First-principles data

## CaBa2B2O6 [C2/m], -1% biaxial strain parallel to (001)
PBEsol results
lattice parameter along the a axis: 9.558 Å
lattice parameter b: 5.370 Å
length of lattice vector c: 6.624 Å
D_calc: 4.826 g/cc
mean distance to the closest neighbouring atom: 1.715 Å
shortest O–X distance (X in the first shell): 1.384 Å
experimental value: CaBa2B2O6 (C2/m): a = 9.636, b = 5.432, c = 6.635 Å (crystal structure determination by diffraction, on the paper's own axes)

## LuYSi2O7 [C2/m], -0.5% biaxial strain parallel to (100)
r2SCAN results
lattice parameter along the a axis: 10.51 Å
lattice parameter b: 8.867 Å
length of lattice vector c: 6.796 Å
D_calc: 5.111 g/cc
mean distance to the closest neighbouring atom: 1.735 Å
shortest Y–X distance (X in the first shell): 2.235 Å

## IrPt3Ni4Si8 [Pm]
PBEsol results
lattice parameter along the a axis: 7.828 Å
lattice parameter b: 3.487 Å
length of lattice vector c: 7.852 Å
D_calc: 9.621 g/cc
mean distance to the closest neighbouring atom: 2.328 Å
∠(a, c) of the conventional cell: 95.09 deg

## Li2Co3F8 [R-3m], at 2 GPa
rev-vdW-DF2 results
lattice parameter along the a axis: 5.798 Å
length of lattice vector c: 14.80 Å
D_calc: 3.962 g/cc
mean distance to the closest neighbouring atom: 1.993 Å
shortest Co–X distance (X in the first shell): 2.024 Å
longest Co bond length in the first coordination shell: 2.026 Å

## α-quartz SiO2, +2.4% biaxial strain parallel to (0001)
PBE results
lattice parameter along the a axis: 5.150 Å
length of lattice vector c: 5.499 Å
D_calc: 2.370 g/cc
mean distance to the closest neighbouring atom: 1.626 Å
shortest Si–X distance (X in the first shell): 1.626 Å
longest Si bond length in the first coordination shell: 1.627 Å
experimental value: unstrained SiO2 (alpha-quartz, P3121): a = 4.92, c = 5.403 Å (powder XRD); unstrained SiO2 (β-quartz (low-temperature form, trigonal), P3121): density 2.65 g/cm³ (293 K)

## NbMoS2Se2 [P3m1], +1.6% biaxial strain in the (0001) plane
PBE+D3(BJ) results
lattice parameter along the a axis: 3.339 Å
length of lattice vector c: 12.24 Å
D_calc: 5.775 g/cc
mean distance to the closest neighbouring atom: 2.487 Å
shortest Se–X distance (X in the first shell): 2.550 Å
longest Se bond length in the first coordination shell: 2.595 Å

## CuAlCr2Se6 [R3]
PBEsol results
lattice parameter along the a axis: 6.237 Å
length of lattice vector c: 16.88 Å
D_calc: 5.856 g/cc
mean distance to the closest neighbouring atom: 2.477 Å

## wurtzite GaAs [P63mc], -1.5% uniaxial strain along [11-20]
LDA results
lattice parameter along the a axis: 3.968 Å
length of lattice vector c: 6.557 Å
D_calc: 5.426 g/cc
mean distance to the closest neighbouring atom: 2.424 Å
shortest As–X distance (X in the first shell): 2.424 Å
longest As bond length in the first coordination shell: 2.445 Å
experimental value: unstrained GaAs (P63mc): a = 3.989, c = 6.564 Å (powder); unstrained GaAs (zincblende, F-43m): density 5.35 g/cm³ (300 K)

## Mn2CaBaO6 [P-6m2]
PBE results
remark: not the ground state
lattice parameter along the a axis: 5.568 Å
length of lattice vector c: 4.900 Å
D_calc: 4.837 g/cc
mean distance to the closest neighbouring atom: 2.090 Å

## PtRu [P-6m2], +3% biaxial strain parallel to (11-20)
r2SCAN results
lattice parameter along the a axis: 2.800 Å
length of lattice vector c: 4.538 Å
D_calc: 16.42 g/cc
mean distance to the closest neighbouring atom: 2.686 Å
shortest Pt–X distance (X in the first shell): 2.686 Å
longest Pt bond length in the first coordination shell: 2.800 Å

## NiPdPtFe [Pmmm], -2.4% biaxial strain parallel to (100)
PBEsol results
lattice parameter along the a axis: 3.727 Å
lattice parameter b: 3.697 Å
length of lattice vector c: 3.717 Å
D_calc: 13.49 g/cc
mean distance to the closest neighbouring atom: 2.621 Å
shortest Pd–X distance (X in the first shell): 2.621 Å

## LiPSe2 [Cc], +1.6% biaxial strain parallel to (100)
PBE results
lattice parameter along the a axis: 12.29 Å
lattice parameter b: 5.658 Å
length of lattice vector c: 5.623 Å
D_calc: 3.598 g/cc
mean distance to the closest neighbouring atom: 2.406 Å
shortest P–X distance (X in the first shell): 2.237 Å

## GeBi2Te4, sheet
PBEsol results
lattice parameter along the a axis: 4.282 Å
mean distance to the closest neighbouring atom: 3.000 Å
distance between the outermost atomic planes: 10.93 Å
shortest Te–X distance (X in the first shell): 2.965 Å
longest Te bond length in the first coordination shell: 3.234 Å

## Ni3PdGe4 [Pm], ε_[100] = -1.6%, uniaxial
PBE results
lattice parameter along the a axis: 5.418 Å
lattice parameter b: 3.545 Å
length of lattice vector c: 6.004 Å
D_calc: 8.251 g/cc
mean distance to the closest neighbouring atom: 2.392 Å
shortest Ni–X distance (X in the first shell): 2.327 Å

## SnSe2, 2D form
PBEsol results
lattice parameter along the a axis: 3.803 Å
mean distance to the closest neighbouring atom: 2.709 Å
distance between the outermost atomic planes: 3.174 Å

## TiCo2Al [P4/mmm], -1.6% uniaxial strain along [001]
PBEsol results
lattice parameter along the a axis: 2.945 Å
length of lattice vector c: 5.519 Å
D_calc: 6.687 g/cc
mean distance to the closest neighbouring atom: 2.497 Å
shortest Ti–X distance (X in the first shell): 2.496 Å
longest Ti bond length in the first coordination shell: 2.945 Å